Computed values

r²SCAN predicts that NaCl-type lanthanum monotelluride (remark: without LO-TO splitting) has an ω_max(Γ) of 152 cm^-1.
GGA-PBE gives RuCoPtSi6 in No. 42 a calculated band gap Eg of 0.00 eV.
PBE+D3(BJ) predicts that BiSb3Te6 in No. 8 (-2% (001) biaxial strain) (remark: doubtful: the k-mesh, or the interpolation on it, may be too coarse) has a density of states N(E) averaged over approximately EF ± 0.2 eV of 0.052 states/eV per atom.
r²SCAN gives TaWSSe3 in No. 156 a density of states N(E) averaged over approximately EF ± 0.2 eV of 0.412 states/eV per atom.
GGA-PBEsol gives titanium dioxide (TiO2) in No. 154 a length of lattice vector a of 5.713 angstrom, a length of lattice vector c of 6.274 angstrom, a ρ of 2.244 g/cm^3, a ⟨dNN⟩ of 1.808 angstrom, a shortest bond length from Ti to its first coordination sphere of 1.808 angstrom and a longest Ti–neighbour distance in the first coordination sphere of 1.808 angstrom. As measured, TiO2 (rutile, P42/mnm) has a density of 4.1 g/cm³ (powder).
DFT-LDA gives ordered Ga0.5Al0.5 in No. 166 (+1.5% (10-10) biaxial strain) an average volume per atom of 16.5 Å3/atom.
GGA-PBEsol gives BaPd2PAs in P4mm a density of states N(E) averaged over approximately EF ± 0.2 eV of 0.396 states/eV per atom.
GLLB-SC gives ZnHgSSe in P3m1 (at 1.5 GPa) a reciprocal of the direction-averaged inverse hole effective mass of 0.223 m₀.
PET-OMAD-S (machine-learned potential) gives NbPbS2 in No. 194 an average volume per atom of 21.3 Å3/atom.
r²SCAN predicts that ordered In0.5Al0.5N in No. 8 (uniaxial strain ∥ [010]: +3.6%) has an effective mass of electrons of 0.19 m₀.
GGA-PBE predicts that beta-molybdenum disilicide (remark: without LO-TO splitting) has an ω_max(Γ) of 405 cm^-1. Experimentally, MoSi2 (I4/mmm) has a highest zone-centre phonon of 440 cm⁻¹ (Raman scattering).
r²SCAN gives Mn6TeSe5 in No. 155 a maximum local spin moment of 4.284 Bohr magnetons.
GGA-PBE gives BaLi2 in No. 191 (constrained to the BaAu2 lattice) a density of states N(E) averaged over approximately EF ± 0.2 eV of 0.729 states/eV per atom, an average Fermi velocity of 3.886 10⁵ m/s, a Drude ħω_p (rms average over x, y and z) of 3.492 eV, an in-plane Drude plasma frequency of 3.756 eV, an unscreened plasma frequency along c of 2.893 eV and a direction-averaged ρλ of 17.77 10⁻¹⁶ Ω m².
PET-MAD-S 1.6 (machine-learned potential) gives SbBPAs in No. 160 a lowest optical-branch frequency at the BZ center (negative for an imaginary mode) of 62.70 cm^-1.
r²SCAN predicts that Pb2CdSeTe2 in No. 107 has a length of lattice vector a of 4.455 angstrom, a length of lattice vector c of 18.69 angstrom, a ρ of 7.709 g/cm^3 and a ⟨dNN⟩ of 3.011 angstrom.
TPSS gives Li2TaAsO6 in R3 an effective mass of electrons of 0.71 m₀.
GGA-PBE predicts that Li2Mg4CoAu in No. 166 (uniaxial strain ∥ [0001]: -1.2%) has a calculated band gap Eg of 0.00 eV.
GGA-PBEsol gives Ge2SiC in No. 115 (+2% (001) biaxial strain) a length of lattice vector a of 3.636 angstrom, a length of lattice vector c of 5.088 angstrom, a ρ of 4.575 g/cm^3, a ⟨dNN⟩ of 2.167 angstrom, a shortest bond length from Si to its first coordination sphere of 2.341 angstrom and a longest Si–neighbour distance in the first coordination sphere of 2.341 angstrom.
SevenNet-0+D3(BJ) (machine-learned potential) gives ScGa2AlO6 in Cm (at 2.5 GPa) an average volume per atom of 10.3 Å3/atom.
GLLB-SC predicts that ordered Mg0.5Zn0.5S0.5Se0.5 in No. 25 (uniaxial strain ∥ [001]: +1%) has a reciprocal of the direction-averaged inverse hole effective mass of 0.510 m₀.
PET-MAD-S 1.6 (machine-learned potential) predicts that 2H-SiC in P63mc has a total-energy difference E − E_R3m of 8.06 meV atom⁻¹.
DFT-LDA predicts that a 2D sheet of ordered GaTe0.5Se0.5 (uniaxially strained in-plane by +2%, normal to a shortest lattice vector) has a calculated minimum direct band gap of 1.048 eV.
GGA-PBEsol gives Au3Ag3Bi2 in No. 25 an average volume per atom of 20.4 Å3/atom.
DFT-LDA gives cadmium sulfide (CdS) in No. 186 (constrained to the CdSe lattice) a lowest optical-branch frequency at the BZ center (negative for an imaginary mode) of 50.65 cm^-1.